We ran HSEsol on KCu3Ni3Sc(P2O7)4 [P2, no. 3] and found that its calculated Eg is 3.5 eV.
We ran HSE06 on CsBaMgF5 [P4/nmm, no. 129] and found that its calculated Eg is 8.0 eV.
When SrGa4O7 [P63/m] is calculated with HSE06, the calculated Eg is 4.8 eV.
When LiSc8(NH)(NH2)3F20 [P1, no. 1] is calculated with HSE06, the calculated Eg is 4.7 eV.
We ran HSE06 on stishovite (silicon dioxide) and found that its calculated Eg is 7.7 eV. Measurements on it find an optical gap of 8.75 eV (single crystal, 290 K, optical absorption threshold).
We ran HSE06 on CeTi2O6 [C2/m] and found that its calculated Eg is 3.7 eV. Measurements on it find a band gap of 2.7 eV.
When mercuric telluride (HgTe) [P42/mnm, no. 136] is calculated with HSE06, the calculated Eg is 0.0 eV. Experimentally, HgTe (phase not stated) has a band gap of 0.0 eV (zero-gap material).
When ordered KHf0.75Ti2.25N4 [P4mm, no. 99] is calculated with r2SCAN, the calculated Eg is 0.0 eV.
We ran HSE06 on PbGeTeO6 [P312, no. 149] and found that its calculated Eg is 3.5 eV.
When Ru3Nb5O16 [Cmm2] is calculated with r2SCAN, the calculated Eg is 0.0 eV.
We ran r2SCANh on KBa14Bi6In6IO42 [R-3, no. 148] and found that its calculated Eg is 1.9 eV.
When MgV2O4 [I41/a, no. 88] is calculated with r2SCAN+U, the calculated Eg is 1.4 eV.
We ran r2SCAN on half-Heusler HfPtGe [F-43m] and found that its calculated Eg is 1.3 eV.
We ran r2SCANh on iron orthotantalate (FeTaO4) [I41md, no. 109] and found that its calculated Eg is 3.0 eV.
We ran HSE06 on 2H-vanadium(IV) selenide and found that its calculated Eg is 0.7 eV.
When Zr3Pt2CuIn2Sb [Amm2, no. 38] is calculated with HSE06, the calculated Eg is 0.0 eV.